Calculated properties

Task: estimate the RPBE//rev-vdW-DF2 result for atomic Cl adlayer on Ru(0001) (1.02 nm² cell) (remark: a forced packing, past saturation).
Answer: average formation energy per adsorbate with respect to Cl₂ gas, 12.8 adsorbates/nm² -0.84 eV

Q: What does DFT-HSE06 give for the complex formed by interstitial H and a N interstitial in hexagonal GaN (charge +1, spin 1/2, about C1 symmetry, nucleus: Ga with 4 N at 1.90 to 1.94 Å, 1.92 Å from the atom with the most spin) (remark: the isotropic part lacks core polarization)?
A: The principal value of A(⁶⁹Ga) closest to zero is -58.8 MHz, the ⁶⁹Ga A-tensor eigenvalue of intermediate magnitude is -59.4 MHz and the largest-magnitude principal value of the ⁶⁹Ga hyperfine tensor is -64.5 MHz.

Q: What does HSE06 on r2SCAN geometries give for an O atom (bonded to 2 In and 2 Zn; 3.44 Å from the defect) at interstitial H (charge -1; as a hydroxyl; nearest metals Zn at 2.4 Å, Zn at 2.4 Å, Zn at 2.5 Å, In at 2.7 Å and Ga at 2.8 Å) in InGaZnO₄ in the amorphous phase (remark: such values missed their lab check; a learned potential made the glass; metals trap two of the electrons, and in HSE06 such forms are almost never as stable as charge +1; includes a lasting rearrangement of the glass)?
A: The ¹⁷O quadrupole coupling constant (C_Q) is 1.14 MHz.

Measurements on IrSi (Pnma) find a work function of 5.08 eV (photoemission in UHV).
Task: estimate the RPBE//rev-vdW-DF2 result for a (011) slab of IrSi [Pnma] (outer planes as cut: Si2/Ir2/Ir2/Si2 at depths of 0.0/0.8/1.1/1.8 Å, axes: 5.6 × 3.3 × 6.3 Å) (remark: not checked against measurements).
Answer: work function Φ 4.64 eV

Task: estimate the B2GP-PLYP-D3(BJ)//ωB97X-D3(BJ) result for the gas-phase dissociation InCpMe2 → InCpMe + CH3 (remark: not checked against measurements).
Answer: bond strength (BDE, 0 K) 2.45 eV

Q: What does RPBE//r2SCAN+rVV10 give for the reaction GeH2(g) + Cl* → GeH2Cl* (insertion in a surface bond) at a surface Ge atom next to Si on Cl/Si(001)-(2×1) (2.36 nm² cell) (remark: not checked against measurements; a barrierless path may exist)?
A: The activation energy with respect to the adsorbed reactant is 0.04 eV, the transition state energy with respect to the isolated reactants is 0.21 eV, the reverse reaction barrier is 1.44 eV and the energetic span δE, max(Ej − Ei) with state j after state i is 0.21 eV.

Task: estimate the rev-vdW-DF2 result for Al(Me-amd)(CH3)2 adsorbed on Al/Ir-terminated IrAl(110) (Me-amd: N,N'-dimethylacetamidinate).
Answer: nearest surface Ir distance from adsorbate Al 2.44 Å, nearest-neighbor distance from adsorbate Al to surface Al 2.76 Å, nearest surface Ir distance from adsorbate C 2.23 Å, nearest surface Al distance from adsorbate N 2.01 Å, d_max(Al-C) within the adsorbate 2.42 Å and internal Al-N bond length of the adsorbate 2.02 Å

Q: What does r2SCAN on r2SCAN+rVV10 geometries give for a (Sc_Al)₂ complex at the 180° domain wall lying in the (112̄0) plane of wurtzite AlN (the armchair inversion boundary, charge 0, defect at (0.333, 0.667, 0) and (-0.667, -0.333, 0) of the non-polar parent's cell, one defect per 107 Å² of wall) (remark: not checked against measurements)?
A: The trapping energy of the defect at the domain wall, positive if attractive is 0.023 eV and the absolute difference in defect energy between the two domains is 0.000 eV.

Task: estimate the r2SCAN+rVV10 result for the enol tautomer of acetylacetone on pristine GaAs(110) (coverage 0.74 per nm², intact).
Answer: substrate deformation energy E_def,sub 0.15 eV, molecular deformation energy on adsorption 0.10 eV, interaction energy of the deformed adsorbate and surface -1.34 eV and nonlocal correlation contribution to the adsorption energy (dispersion) -0.36 eV

Q: What does r2SCAN-D4//ωB97X-D3(BJ) give for the gas-phase ion-pair formation e⁻ + PMe2(OSiMe3) → PMe2⁺ + OSiMe3⁻ + e⁻ (remark: not checked against measurements)?
A: The thermochemical onset at 0 K is 9.27 eV.

Task: estimate the RPBE//rev-vdW-DF2 result for the reaction CH3CH2C(O)CCHC* → CH3CHC(O)CCHC* + H* on Mo(110).
Answer: activation energy (Ea) relative to the adsorbed reactant state 0.81 eV

Q: What does transition-state theory with Eckart tunneling on PW6B95-D3(BJ)//ωB97X-D3(BJ) give for the gas-phase formation of Ta(OOH)Cl₄ and HCl from TaCl₅ and H₂O₂ by protonolysis (remark: the same calculation in ωB97M-V missed its lab check on rates)?
A: The common logarithm of the high-pressure limiting rate coefficient in cm³ molecule⁻¹ s⁻¹ at 100 °C is -16.6, the common logarithm of the high-pressure limiting rate coefficient in cm³ molecule⁻¹ s⁻¹ at 200 °C is -16.1, the common logarithm of the high-pressure limiting rate coefficient in cm³ molecule⁻¹ s⁻¹ at 300 °C is -15.6 and the common logarithm of the high-pressure limiting rate coefficient in cm³ molecule⁻¹ s⁻¹ at 400 °C is -15.3.

Q: What does ωB97M-V//ωB97X-D3(BJ) give for gaseous AlH2Cl (name: chlorodihydridoaluminium) (remark: not checked against measurements)?
A: The vertical EA is 0.01 eV, the EA_ad is 0.49 eV and the anion VDE is 1.36 eV.

Task: estimate the DFT-PBEsol result for HfO₂:(Ta,N) in the polar Pca2₁ phase, 3.12% cation-site Ta and 1.56% anion-site N (stress-free, one quasi-random Hf31TaO63N cell) (remark: not checked against measurements).
Answer: bulk modulus (Voigt–Reuss–Hill average) 222 GPa and VRH shear modulus 114 GPa

Task: estimate the RPBE result for Ti [P6₃/mmc] (in shear on (10-10) along [-12-10], other stresses relaxed) (remark: in r2SCAN the structure is unstable, or nearly so, even before it's strained; sensitive to the electronic smearing).
Answer: true (Cauchy) shear stress when sheared by 12.2% 3.05 GPa and true (Cauchy) shear stress when sheared by 14% 2.92 GPa

Task: estimate the DFT-r2SCAN result for P_Si at the CoSi₂(111)/Ti(0001) coincidence interface (Si-terminated CoSi₂) (one solute atom per 0.86 nm², matched at 7:12 surface cells, rotated by 10.9°, Ti strained by -2.2% and -2.2%) (remark: this method missed its lab check; an idealized interface, with no sites tried inside the Ti; the partner has distorted; the fracture surfaces are metastable; the host has moments that may be an artifact; the interface was relaxed in a higher electronic state; the conductor would break within itself first).
Answer: Δ(2γ_int) per solute atom in the Rice-Wang model, solute on the Ti fracture surface (negative = embrittling) 0.16 eV and areal change in interface separation energy caused by the solute, solute left on the Ti surface 0.03 J/m²

Q: What does r2SCAN+rVV10//rev-vdW-DF2 give for the reaction Co(NO)* → Co* + NO* on Co/Si-terminated CoSi(100) precovered with 15.4 Si per nm² (1.17 nm² cell) (remark: this method puts whole depositions too far uphill; the surface itself rearranges; the layer rearranges into a higher form than its reference, and a lower one may exist; the slab's lower magnetic state isn't used)?
A: The reaction energy with each species adsorbed separately is -1.15 eV.

Task: estimate the HSE06 ΔSCF on r2SCAN geometries result for B on Si's site in HfSiO4 [I41/amd] (charge -1, atom: Hf with 8 O at 2.11 to 2.38 Å, 2.8 Å from the defect) (remark: such values missed their lab check, which had only other elements; the frozen core may make Hf's shifts 10 to 20% too large).
Answer: Hf 4f core-electron binding energy shift (ΔCEBE) relative to the pristine lattice -0.50 eV

Q: What does DFT-r2SCAN give for Ge-doped InGaZnO₄ (R3m, 25% of Ga sites substituted, 3.1×10²¹ cm⁻³) (crystal with Ga and Zn in separate layers, periodic array of neutral dopants, at the undoped r2SCAN lattice, no spin-orbit coupling) (remark: the same calculation in HSE06 missed its lab check)?
A: The theoretical Δ(EC − EV) of the pristine host with the same density n of jellium-compensated electrons is -0.003 eV, the increase in the optical gap ΔEg,opt (undoped host, equal electron density in jellium) is 1.999 eV, the Drude effective mass of the pure host with as many conduction electrons on a homogeneous positive background is 0.656 mₑ and the unscreened plasma energy Ep of the undoped host with an equal conduction-electron density on a uniform positive background is 2.54 eV.

Task: estimate the r2SCAN+rVV10 result for ZB Ga₀.₇₅Sc₀.₂₅N containing 4.17% indium (cation basis) (stress-free, one quasi-random Ga34Sc12In2N48 cell).
Answer: average AIM (Bader) charge of Ga 1.63 e, average AIM (Bader) charge of Sc 1.88 e, average AIM (Bader) charge of In 1.51 e and average AIM (Bader) charge of N -1.69 e

Q: What does DFT-PBEsol give for rutile-phase TiO₂ doped substitutionally with 1 Ga in place of Ti and interstitially with 1 H per 16 formula units (lowest arrangement found, stress-free, space group P1, the ideal rutile cell's axes a ≤ b, single domain at 0 K and fixed strain) (remark: the same calculation in r2SCAN+rVV10 missed its lab check; the rutile cell can't hold a distortion that may lower it; the cell is polar, so this may be a frozen ferroelectric's response; undoped rutile TiO2 comes out much too soft)?
A: The relative permittivity εr in the c direction from the D–E chord between ±1 MV/cm is 292, the field-induced polarization at 1 MV/cm along c (stiffer field polarity) is 25.44 μC cm⁻², the electrostatic energy density stored under a c-axis field of 1 MV/cm in the stiffer sense is 10.01 J/cm³, the induced dipole moment per unit volume at 1 MV/cm along +c or −c, whichever is dielectrically softer is 26.10 μC cm⁻² and the energy storage density at 1 MV/cm in the softer direction along the c axis is 9.62 J/cm³.

Task: estimate the HSE06 ΔSCF on r2SCAN geometries result for an O atom (of a hydroxyl; neighbours Ga at 1.92 Å (which has 4 O), Ga at 2.22 Å (5 O), In at 2.47 Å (4 O); H at 0.969 Å; 0.97 Å from the defect) at interstitial H (charge -1; as a hydroxyl; nearest metals Ga at 2.4 Å, Ga at 2.5 Å, In at 2.7 Å, Ga at 2.8 Å and In at 3.0 Å) in In-Ga-O in the amorphous phase (In:Ga at. ratio 3:1) (remark: a learned potential made the glass; it may ionize in a larger cell; metals trap two of the electrons, and in HSE06 such forms are almost never as stable as charge +1; includes a lasting rearrangement of the glass; without the cell's charged background, about 0.2 eV higher per unit of positive charge).
Answer: ΔEB(O 1s) with respect to the pristine-film O average 1.98 eV

Task: estimate the DFT-PBEsol result for interstitial Cu in bixbyite In₂O₃ [Ia3̄] (in the lowest form on its migration path) (remark: a rival form or path lies close; not checked against measurements).
Answer: relaxation volume in charge state +2 with the Fermi level at the valence band maximum 8.8 Å3 and V_rel (q = +2, EF = CBM) 19.5 Å3

Q: What does transition-state theory on HSE06-D3(BJ)//r2SCAN+rVV10 give for the reaction MoO2Br* + H2 → MoHO2* + HBr on β-Si3N4(0001) with 6.0 OH and 6.0 NH per nm², carrying the product of O-H* + MoO2Br2 → O-MoO2Br* + HBr (1.50 nm² cell, gas at 10 Pa) (remark: not checked against measurements; the reference surface relaxed to a lower form; the slab has a lower form)?
A: The log10 of the net rate per site in s⁻¹ at 150 °C, ignoring competing reactions is -13.2, the log10 of the net rate per site in s⁻¹ at 250 °C, ignoring competing reactions is -10.3, the log10 of the net rate per site in s⁻¹ at 350 °C, ignoring competing reactions is -8.3 and the log10 of the net rate per site in s⁻¹ at 450 °C, ignoring competing reactions is -6.9.